Compound; Symmetry; System; experimental value; Functional; V/N [A^3/atom]
SrBiO3; C2/m, no. 12; -; SrBiO3 (P21/c): volume = 15.38 Å³/atom (diffraction); SevenNet-l3i5 (machine-learned potential); 16
Ba3Au2Zn2P4; P-3m1; -; -; PET-OMat-S (machine-learned potential); 25
β-ZrSi; Cmcm; +0.75% uniaxial strain along [100]; unstrained ZrSi (Cmcm): volume = 17.49 Å³/atom (diffraction); PET-OMAD-S (machine-learned potential); 17
CrPt12Zn3; P4/mmm; -0.5% biaxial strain in the (001) plane; -; hybrid DFT (HSE06); 15
tetragonal scheelite bismuth vanadium tetraoxide; I4_1/a, no. 88; -; BiVO4 (Pbcn): volume = 13.51 Å³/atom (diffraction); DFT (r2SCAN); 13
ordered Cd0.5Hg0.5Se0.25Te0.75; P3m1, no. 156; -; -; DFT (r2SCAN); 34
barium cuprate (BaCuO2); Cmmm, no. 65; +1.6% uniaxial strain along [010]; -; WC; 15
Ca2Pt2GaSn3; Cm; at 0.5 GPa; -; MACE-MPA-0 (machine-learned potential); 22